Calculated properties

CrHf₂Pd in Fm3̄m by HSE06 (remark: doubtful) => average Fermi velocity 3.542 10⁵ m/s
FrKNaSb in P-3m1 by r²SCAN => theoretical direct gap Eg,dir 0.620 eV
Nb₃RuZr in R3m by HSE06 => theoretical band gap 0.00 eV
FePt8 in I4/mmm by SOGGA => mean atomic volume 14.5 Å³/atom
HfS₃Se₃Zr₂ in Cm, biaxially strained by +1.6% in the (001) plane by r²SCAN+rVV10 (remark: doubtful) => average electron effective mass 0.72 m₀
C28H30O2S2 in P-1, at 4 GPa by DD-RSH-CAM => theoretical band gap 1.98 eV
W in Im-3m by PET-OMat-S (machine-learned potential) => speed of sound (longitudinal, polycrystalline) 5.052 km s⁻¹, polycrystalline transverse sound velocity 2.740 km s⁻¹, ΘD (elastic) 359.9 K; vs measured: longitudinal speed of sound 5.22 km/s (polycrystal, 295 K), transverse speed of sound 2.89 km/s (ultrasonic), Debye temperature 383 K (calorimetric, limit T to 0 K)
BiInPd₄Sb₂ in P1 by PBEsol+DMFT => largest local d moment surviving at long times in the paramagnet 0.018 μB, maximum short-time (τ = 0) d-shell moment 0.714 μB, quasiparticle mass renormalisation 1.014
Hf5ZrZn2O2 in Amm2, at 8 GPa by HSE06 => theoretical band gap 0.00 eV
Co₂Fe₃ in P3̄m1, biaxially strained by -4.5% in the (0001) plane by r²SCAN => net magnetization 2.35 μ_B/atom
Ag₂Cu₃Sn in Amm2, [100] axis strained by +3.6%, remaining dimensions unchanged by PET-OMat-S (machine-learned potential) => total energy per atom referenced to zero strain 6.927 meV atom⁻¹, uniaxial tensile stress (negative in compression) 3.863 GPa
Hg₅S₈Zn₃ in Pm, using the Zn₃Cd₅S₈ cell parameters by revPBE0 => theoretical direct gap Eg,dir 1.964 eV